Bi2Si2O7 (space group C2/m, No. 12) by B3PW91 → calculated E_gap 3.88 eV
chalcopyrite CuBS2 by r2SCAN meta-GGA → calculated E_gap 1.96 eV [measured: optical gap 3.61 eV (at an unstated temperature, by diffuse reflectance, on a powder)]
Ta4C3Si (space group Pmm2, No. 25), on the lattice of Mo4C3Si by optB88-vdW → calculated E_gap 0.00 eV
potassium thallium indium bromide (KTl2InBr4) (space group P2/m, No. 10), -1.6% biaxial strain in the (100) plane by HSE06 hybrid DFT → calculated E_gap 2.37 eV
In5Ga2As7 (space group I-4m2) by PBEsol+D3(BJ) → calculated E_gap 0.00 eV
tantalum nitride (Ta3N5) (space group Cmcm, No. 63) by PBE0+SOC → calculated E_gap 2.98 eV
cesium oxide (Cs2O) (space group P-3m1, No. 164) by PBE0 → calculated E_gap 2.78 eV [measured: Cs2O (R-3m): band gap 2.1 eV (n-type, approximate)]
intermetallic MnOsAl (space group P4/nmm, No. 129), -1% uniaxial strain along [100] by LDA (VWN) → calculated E_gap 0.00 eV